When a neutral Ir antisite on the Cu site (IrCu) in IrNiCu2Al4 (space group Cmm2, #35) (32-atom supercell, referenced to the pure elements) is calculated with PBEsol, the defect formation energy is -1.28 eV.

When wolframite-type gallium tantalate (space group P2/c, #13) is calculated with HSE06, the heat of formation is -2.53 eV per atom.

We ran r2SCAN+D3(BJ) on HfTiSe2Te2 (space group P3m1, #156) and found that its lattice constant a is 3.753 Å and its unit cell dimension c is 25.78 Å.

When the (11-20) Rb2YScS4 surface (space group P-3m1, #164) (thickness t = 3.9 Å) is calculated with LDA, the ionization energy is 5.30 eV.

When a Si-for-Al substitution (SiAl) (next to 12 Al) in NiAl7 (space group Fm-3m, #225) (1-in-28 replacement) is calculated with r2SCAN, the lattice constant a is 7.782 Å, the average distance from the dopant site to its 12 nearest neighbors is 2.739 Å and the atomic volume change ΔΩ/Ω0 is -0.676 %.

We ran HSE06 on the (11-20) surface of rhombohedral BaCeO3 (space group R-3c) (6.2 Å film) and found that its calculated band gap is 4.17 eV. Measurements on bulk BaCeO3 (Pnma) find an optical gap of 4.1 eV (at an unstated temperature, by optical absorption spectroscopy).

We ran LDA on a 2D slab of WMoSeTe3 (space group Pmn2_1, #31) (1 layer thick) and found that its me* is 0.46 m0.

We ran SevenNet-l3i5 (machine-learned potential) on PdAuAgIn (space group I-4m2, #119) and found that its heat of formation is -0.29 eV per atom.

When a neutral Si-on-Ge antisite (site 1 of 2) in ZrGe2Si3N8 (space group Cc) (28-atom cell, from the pure elements) is calculated with PBEsol, the defect formation energy is -2.15 eV.

When a neutral vacancy on the Al sublattice (VAl) (site 2 of 3) in Ga2Al4AsSb5 (space group Pmm2, #25) (calculated in a cell of 24 atoms) is calculated with r2SCAN, the avg. 1NN radial relaxation around the defect (+ outward, − inward) is -0.266 Å and the largest displacement magnitude among host-lattice atoms is 0.361 Å.

When a (0001) film of Co2Si3 (about 9 Å thick, with Ge for the outermost Si) is calculated with PBEsol+DMFT, the calculated band gap is 0.00 eV.

We ran HSE12s on a Cl-for-S substitution (ClS) (site 4 of 5) in W3MoS5Te3 (space group Pm, #6) (1-in-10 replacement) (remark: doubtful) and found that its calculated maximum bandgap in the neighbourhood of the Fermi energy is 0.374 eV, its total spin moment ms of the cell is 1 Bohr magnetons and its highest spin magnetic moment among all atomic sites is 0.370 Bohr magnetons.

When the (110) surface of TaAu2Cu (space group P4/mmm) (8.2 Å film) is calculated with MS1 (remark: doubtful: it includes the strain energy of another functional's geometry), the surface energy σ is 1.73 J/m².

We ran PBEsol on a neutral Zn vacancy in W2Rh3Zn (space group P4/mmm) (24-atom cell, from the pure elements) and found that its defect formation energy is 2.51 eV.

When Cd5ZnS2Se4 (space group P31m, #157) is calculated with PBEsol, the bulk modulus is 57 GPa.

When the (10-10) FeCo3Ni3 surface (space group P6_3/m, #176) (thickness t = 11.3 Å) is calculated with PBEsol, the total magnetic moment per atom is 1.40 μ_B/atom.